formula & system & functional & volume per atom [Å³ per atom] & experimental value \\
\hline
c-boron nitride & at 12 GPa & non-SCC DFTB (tight binding) & 6.1 & BN (F-43m) at ambient pressure: volume 5.91 Å³/atom (diffraction) \\